Calculated properties

| compound | space group | system | functional | result | measured |
|---|---|---|---|---|---|
| Sn₃CdO₄ | P4mm | - | rev-vdW-DF2 | hole eff. mass (directional harmonic avg.) 0.905 mₑ | - |
| Hg₃SeTe₂ | C222₁ | - | PET-OMat-S (machine-learned potential) | ΔE vs. I4̄m2 order -2.793 meV atom⁻¹ | - |
| Al₂InP₃ | Cmc2₁ | -1.5% biaxial strain in the (001) plane | CHGNet 0.3.0 (machine-learned potential) | mean atomic volume 22.0 Å3/atom | - |
| TiWN2 | R-3m | at 3 GPa | GGA-PBE | DOS near E_F (about ±0.2 eV) 0.508 states/eV per atom; mean Fermi speed 6.175 10⁵ m/s | - |
| W₄Se₇Te | P3m1 | -4.5% biaxial strain in the (0001) plane, other dimensions held | PBE+D3(BJ) | CBM effective mass 0.34 mₑ | - |
| AlGaN₂ | P3m1 | - | GGA-PBEsol | calculated minimum vertical band gap 2.839 eV | - |
| PTaF₈ | Cmmm | at 1.5 GPa | PBE+D3(BJ) | calculated minimum vertical band gap 2.466 eV | - |
| MoWS₄ | - | free-standing 2D crystal, -1.5% biaxial strain in its plane | GGA-PBE | hole eff. mass (directional harmonic avg.) 0.526 mₑ; strain energy per atom 7.207 meV atom⁻¹; avg. in-plane σ_2D (tension > 0) -2.705 N/m | - |
| cobalt | Fm3̄m | - | r²SCAN | elastic modulus C12 177.2 GPa; elastic modulus C44 172.2 GPa; largest local magnetic moment (spin contribution) 1.933 Bohr magnetons; Poisson's ratio (Voigt–Reuss–Hill average) 0.279; polycrystalline longitudinal sound velocity 6.369 km/s; polycrystalline shear wave velocity 3.527 km/s | C12 = 160 GPa (298 K), C44 = 92 GPa (298 K), Poisson's ratio = 0.337 (β (fcc), 298 K); Co (P63/mmc): longitudinal speed of sound = 5.73 km/s (polycrystal), transverse speed of sound = 3.04 km/s (polycrystal); Co (cubic close-packed (fcc), nanocrystalline, Fm-3m): ordered moment = 1.8 μB (film, 21.6 nm, for Co, 300 K, SQUID magnetometry) |
| CrZrN₂ | P6̄m2 | - | PET-OMat-S (machine-learned potential) | enthalpy of formation -0.86 eV/atom | - |
| InGa3Al2As6 | C2 | +5.4% shear strain between [001] and [010] | HSE06@PBE | calculated bandgap 0.92 eV | - |
| Al₁₂MoWTa₂ | Pmmm | +4.5% shear strain between [001] and [010] | r²SCAN | calculated bandgap 0.00 eV | - |